{"compound": "Ca4AgAu3P4", "space_group": "Imm2", "method": "HSE", "calculated energy band gap [eV]": 0.00}
{"compound": "MgPb2Fe2S5", "space_group": "R3m", "method": "optB86b-vdW", "remark": "doubtful: it includes the strain energy of another functional's geometry", "E_f [eV/atom]": -0.59}
{"compound": "Ta2ZrSi2C5", "space_group": "P3m1", "system": "on the lattice of Ta2TiSi2C5", "method": "r²SCAN", "remark": "without LO-TO splitting", "highest phonon wavenumber at q = 0 (without LO–TO splitting) [cm⁻¹]": 824}
{"compound": "Sc3CoIn2", "space_group": "P4/mmm", "system": "-2.4% (110) biaxial strain", "method": "GGA-PBEsol", "lattice strain Δd/d_0 of the (110) planes [%]": 1.766}
{"compound": "Bi2OS2", "space_group": "P4/nmm", "system": "+3% (001) biaxial strain", "method": "rVV10", "remark": "without LO-TO splitting", "highest phonon wavenumber at q = 0 (without LO–TO splitting) [cm⁻¹]": 424}
{"compound": "In6Bi3Te2Se", "space_group": "C2/m", "method": "GGA-PBEsol", "E_f [eV/atom]": -0.15}
{"compound": "ordered FrRb3Te0.5Se1.5", "space_group": "Fmm2", "method": "r²SCAN", "mean bond length at the Se site for 8-fold coordination [Å]": 3.578}
{"compound": "tetragonal SiS2", "method": "r²SCAN", "calculated energy band gap [eV]": 3.54}
{"compound": "Na2BaS2", "space_group": "P-3m1", "method": "PET-MAD-S 1.6 (machine-learned potential)", "lowest zone-center optical phonon frequency (negative if imaginary) [cm⁻¹]": 106.2, "mean phonon thermal conductivity κ_ph at a temperature of 300 K [W/mK]": 3.785, "in-plane (⊥ c) lattice thermal conductivity at 300 K [W/mK]": 4.144, "phonon thermal conductivity along the c-axis at 300 K [W/mK]": 3.067, "orientation-averaged phonon thermal conductivity at 300 K for isotopically pure material [W/mK]": 3.796}
{"compound": "Ag2Cu", "space_group": "I4/mcm", "method": "vdW-DF-C09", "lowest zone-center optical phonon frequency (negative if imaginary) [cm⁻¹]": 63.69}
{"compound": "zincblende CaSe", "method": "PET-OMAD-S (machine-learned potential)", "volume [Å3/atom]": 34.4}
{"compound": "AgI", "space_group": "P-3m1", "method": "HSE06+D3", "remark": "without LO-TO splitting", "highest phonon wavenumber at q = 0 (without LO–TO splitting) [cm⁻¹]": 112, "experimental value": "AgI (P63mc): highest zone-centre phonon 112 cm⁻¹ (nanostructure, Raman scattering)"}
{"compound": "ordered Al0.25Sc0.25In0.5N", "space_group": "R-3m", "method": "r²SCAN", "E_f [eV/atom]": -0.78}
{"compound": "Tl2MgSiS4", "space_group": "I-42m", "method": "vdW-DF-C09", "harmonic average of the effective mass of holes over crystal directions [m_0]": 0.590, "VRH shear modulus G [GPa]": 15.18, "Hill-averaged Young's modulus [GPa]": 40.09, "single-crystal elastic constant C11 [GPa]": 59.24, "single-crystal elastic constant C12 [GPa]": 20.10}
{"compound": "LiAgS", "space_group": "F-43m", "method": "GGA-PBEsol", "remark": "doubtful: the gap is so narrow that the bands may be inverted", "electron effective mass [m_0]": 0.05}
{"compound": "CsRbK2ZnP2", "space_group": "R3m", "method": "HSE", "E_f [eV/atom]": -0.42}
{"compound": "RbIBr2", "space_group": "R-3m", "method": "SCAN", "volume [Å3/atom]": 37.6}
{"compound": "W3Te5O", "space_group": "Cm", "method": "r²SCAN+rVV10", "volume [Å3/atom]": 24.3}
{"compound": "HgZn4Te5", "space_group": "P3m1", "method": "r²SCAN", "harmonic average of the effective mass of holes over crystal directions [m_0]": 0.271}
{"compound": "ordered BeTe0.25Se0.75", "space_group": "Amm2", "method": "DD-r²SCANH", "calculated energy band gap [eV]": 3.63}
{"compound": "ZrAu2Zn", "space_group": "Fm-3m", "method": "HSEsol", "volume [Å3/atom]": 17.4}
{"compound": "Ga2B2P3Sb", "space_group": "R3m", "method": "PET-MAD-S 1.6 (machine-learned potential)", "VRH shear modulus G [GPa]": 69.58, "Hill-averaged Young's modulus [GPa]": 169.9, "single-crystal elastic constant C11 [GPa]": 202.1, "single-crystal elastic constant C12 [GPa]": 55.67, "single-crystal elastic constant C13 [GPa]": 39.73, "single-crystal elastic constant C33 [GPa]": 240.1}
{"compound": "ordered Al0.25In0.75OF", "space_group": "P3m1", "method": "HSE", "volume [Å3/atom]": 14.3}
{"compound": "Rb3K3TeS2Se3", "space_group": "R3", "system": "[1-100] axis strained by +1.5%, remaining dimensions unchanged", "method": "HSE", "remark": "without LO-TO splitting", "highest phonon wavenumber at q = 0 (without LO–TO splitting) [cm⁻¹]": 372}
{"compound": "La4S2TeSeH4", "space_group": "C2/m", "system": "+2.4% biaxial strain in the (001) plane, other dimensions held", "method": "r²SCAN", "remark": "without LO-TO splitting", "highest phonon wavenumber at q = 0 (without LO–TO splitting) [cm⁻¹]": 1029}
{"compound": "GeSb4STe6", "space_group": "P-3m1", "method": "LDA", "volume [Å3/atom]": 28.8}
{"compound": "LiZn2GaPb", "space_group": "I-4m2", "system": "keeping the LiZn2GaAl lattice", "method": "HSE", "calculated energy band gap [eV]": 0.00}
{"compound": "Mo2AlNi", "space_group": "Cmmm", "method": "LDA", "remark": "doubtful", "average DOS within approximately ±0.2 eV of the Fermi level [states/eV per atom]": 0.800}
{"compound": "ordered In0.5Al0.5Sb", "space_group": "P-4m2", "system": "+1% (001) biaxial strain", "method": "LDA", "calculated smallest direct gap [eV]": 0.218}
{"compound": "MnGa2Se4", "space_group": "I-4", "system": "-3.6% biaxial strain in the (001) plane", "method": "HSE", "net magnetization [μB per atom]": 0.71}
{"compound": "V4Au2CN", "space_group": "P-3m1", "method": "LDA", "volume [Å3/atom]": 11.7}
{"compound": "In2CuGa3O6", "space_group": "C2/m", "system": "(001) biaxial strain, ε_∥ = +3%, ε_⊥ = 0", "method": "MACE-MPA-0 (machine-learned potential)", "E(ε) − E(0) [meV per atom]": 20.22, "half-trace of the in-plane stress tensor (compression negative) [GPa]": 7.783}